Simulation summary

WRe [Pm-3m] by PBEsol (remark: doubtful) => mean Fermi velocity 6.009 10⁵ m/s
hcp Zn [P63/mmc] by PBEsol (remark: doubtful) => mean Fermi velocity 14.66 10⁵ m/s
cubic ReO3 [Pm-3m, cubic], -3% biaxial strain in the (111) plane by PBEsol => mean Fermi velocity 8.952 10⁵ m/s, Drude plasma energy (mean over directions) 5.943 eV, Drude plasma energy (in the basal plane) 5.851 eV, Drude plasma energy (along c) 6.125 eV, resistivity times mean free path, ρλ (mean over directions) 12.66 10⁻¹⁶ Ω m², resistivity times mean free path, ρλ (in the basal plane) 12.91 10⁻¹⁶ Ω m² [lab value: ReO3 (Pm-3m): plasma energy 5.5 eV (by Drude analysis of optical data, on a bulk sample); unstrained ReO3 (Pm-3m): plasma energy 5.5 eV]
Se1 Ti1 [P-6m2, hexagonal] by r2SCAN => mean Fermi velocity 2.402 10⁵ m/s
hexagonal close-packed Re, +2.4% biaxial strain in the (0001) plane by r2SCAN (remark: doubtful) => mean Fermi velocity 4.543 10⁵ m/s
L12 TiPd3, +0.8% uniaxial strain along [001] by vdW-DF-cx => mean Fermi velocity 2.508 10⁵ m/s, energy relative to the unstrained cell 0.552 meV/atom, uniaxial stress, positive in tension 1.490 GPa
Ag1 Ga1 [P-6m2, hexagonal] by PBE+D3(BJ) => mean Fermi velocity 11.61 10⁵ m/s, Drude plasma energy (mean over directions) 7.722 eV, Drude plasma energy (in the basal plane) 7.693 eV, Drude plasma energy (along c) 7.780 eV, resistivity times mean free path, ρλ (mean over directions) 10.43 10⁻¹⁶ Ω m², resistivity times mean free path, ρλ (in the basal plane) 10.38 10⁻¹⁶ Ω m²
B2 IrAl [Pm-3m, cubic], at 5 GPa by PBE => mean Fermi velocity 4.544 10⁵ m/s, shear modulus (Hill average) 98.37 GPa, Young's modulus (Hill average) 261.2 GPa, elastic constant C11 332.6 GPa, elastic constant C12 212.3 GPa, elastic constant C44 136.8 GPa
RhGa3 [Pm-3m], on the lattice of RhAl3 by PBE (remark: doubtful) => mean Fermi velocity 4.666 10⁵ m/s
Ag1 Ga2 Ti1 [P3m1, trigonal] by optB88-vdW (remark: doubtful) => mean Fermi velocity 2.475 10⁵ m/s
RhCuAl2 [P3m1] by optB88-vdW => mean Fermi velocity 5.455 10⁵ m/s
L11 NiCu by PBE => mean Fermi velocity 3.504 10⁵ m/s, Drude plasma energy (mean over directions) 5.494 eV, Drude plasma energy (in the basal plane) 5.892 eV, resistivity times mean free path, ρλ (mean over directions) 6.796 10⁻¹⁶ Ω m², resistivity times mean free path, ρλ (in the basal plane) 5.720 10⁻¹⁶ Ω m², resistivity times mean free path, ρλ (along c) 10.89 10⁻¹⁶ Ω m²
Al2 Cu1 [P4/mmm, tetragonal] by WC (remark: doubtful) => mean Fermi velocity 10.24 10⁵ m/s
β1-Ni3Si, at 1.5 GPa by PBEsol => mean Fermi velocity 1.671 10⁵ m/s, Drude plasma energy (mean over directions) 1.856 eV, resistivity times mean free path, ρλ (mean over directions) 24.11 10⁻¹⁶ Ω m²
B2 PdCu [Pm-3m] by PBE => mean Fermi velocity 3.726 10⁵ m/s, Drude plasma energy (mean over directions) 5.759 eV, resistivity times mean free path, ρλ (mean over directions) 9.456 10⁻¹⁶ Ω m²
Ag1 Al1 [P-3m1, trigonal] by PBEsol (remark: doubtful) => mean Fermi velocity 7.033 10⁵ m/s
Cu1 Pt1 [P-6m2, hexagonal] by r2SCAN => mean Fermi velocity 7.890 10⁵ m/s, Drude plasma energy (mean over directions) 7.118 eV, Drude plasma energy (in the basal plane) 7.906 eV, Drude plasma energy (along c) 5.195 eV, resistivity times mean free path, ρλ (mean over directions) 8.089 10⁻¹⁶ Ω m², resistivity times mean free path, ρλ (in the basal plane) 6.743 10⁻¹⁶ Ω m²
CdSe [Fm-3m] by PBEsol+SOC => mean Fermi velocity 4.053 10⁵ m/s
Ag1 Sn3 [P-6m2, hexagonal] by r2SCAN (remark: doubtful) => mean Fermi velocity 10.56 10⁵ m/s
Ta1 W2 [P-3m1, trigonal] by PBEsol (remark: doubtful) => mean Fermi velocity 7.744 10⁵ m/s
alpha′-Ag3In [Pm-3m, cubic], at 2.5 GPa by rev-vdW-DF2 => mean Fermi velocity 12.53 10⁵ m/s
epsilon-TiH2, at 6 GPa by LDA (remark: doubtful) => mean Fermi velocity 2.805 10⁵ m/s
alpha-Mg by PBE (remark: doubtful) => mean Fermi velocity 9.212 10⁵ m/s
Ag1 Pt1 Ru1 Ta1 [F-43m, cubic] by PBEsol => mean Fermi velocity 4.719 10⁵ m/s, elastic constant C11 246.8 GPa, elastic constant C12 247.3 GPa, elastic constant C44 127.4 GPa, Drude plasma energy (mean over directions) 2.929 eV, resistivity times mean free path, ρλ (mean over directions) 34.01 10⁻¹⁶ Ω m²
Mo2 Ta1 W1 [Fm-3m, cubic] by PBEsol (remark: doubtful) => mean Fermi velocity 7.348 10⁵ m/s
Cu1 Ru1 Ti2 [P4mm, tetragonal] by PBE => mean Fermi velocity 2.757 10⁵ m/s
CrB-type ScSi [Cmcm, orthorhombic] by PBEsol (remark: doubtful) => mean Fermi velocity 4.251 10⁵ m/s
B2 RuAl by r2SCAN (remark: doubtful) => mean Fermi velocity 5.746 10⁵ m/s
TiGe [P63/mmc] by PBEsol (remark: doubtful) => mean Fermi velocity 2.837 10⁵ m/s
Ag by PBE => mean Fermi velocity 13.88 10⁵ m/s
Al1 Mo1 Nb1 Ti1 [F-43m, cubic], on the lattice of TiNbMoRu by r2SCAN => mean Fermi velocity 2.388 10⁵ m/s, shear modulus (Hill average) 63.97 GPa, Young's modulus (Hill average) 174.1 GPa, elastic constant C11 261.6 GPa, elastic constant C12 181.8 GPa, elastic constant C44 87.79 GPa
CsCl-type MgPd [Pm-3m], +2% biaxial strain in the (001) plane, other dimensions held by r2SCAN (remark: doubtful) => mean Fermi velocity 6.602 10⁵ m/s, energy relative to the unstrained cell 7.208 meV/atom